LaIrGaSi (space group Cmcm); MACE-MPA-0 (machine-learned potential); V/N 20.7 Å3/atom
inverse perovskite Ti3InN; PBEsol; V/N 14.3 Å3/atom
ordered Si0.75Ge0.25C (space group P3m1); GFN1-xTB (tight binding); V/N 11.5 Å3/atom
C5H3ClN2O2 (space group P1), at 8 GPa; rVV10; V/N 8.9 Å3/atom; vs lab value: C5H3ClN2O2 (P1) at ambient pressure: volume 11.50 Å³/atom (100 K, diffraction)
MgAgCl3 (space group R-3); r²SCAN; V/N 22.2 Å3/atom
WSSe (space group P-6m2), P-6m2 order with 0% unlike pairs; rev-vdW-DF2; V/N 19.2 Å3/atom
IrCr2BiO8 (space group Cmmm); r²SCAN (remark: doubtful); V/N 11.0 Å3/atom
C2H8ClN5O (space group P-1), -3% uniaxial strain along [001]; r²SCAN+D4; V/N 9.4 Å3/atom; vs lab value: unstrained C2H8ClN5O (P-1): volume 9.67 Å³/atom (120 K, diffraction)
Ca2SF2 (space group P-3m1); PBEsol; V/N 16.9 Å3/atom
K2CaSnO4 (space group P2/m); TM; V/N 15.0 Å3/atom
Ti2ZrSe2Te4 (space group P3m1), -0.8% biaxial strain in the (0001) plane; rVV10; V/N 27.8 Å3/atom
NbZr2Se3Te2S (space group Cm); rev-vdW-DF2; V/N 25.5 Å3/atom
CaLaPTe (space group R3m); SG4; V/N 28.8 Å3/atom
ordered Hg0.4Zn0.6S (space group R3m); PBEsol; V/N 21.6 Å3/atom
AgCuAlInTe4 (space group I-4); r²SCAN; V/N 30.4 Å3/atom
In3Al2GaN5As (space group Cm), -1% uniaxial strain along [010]; PBEsol; V/N 14.6 Å3/atom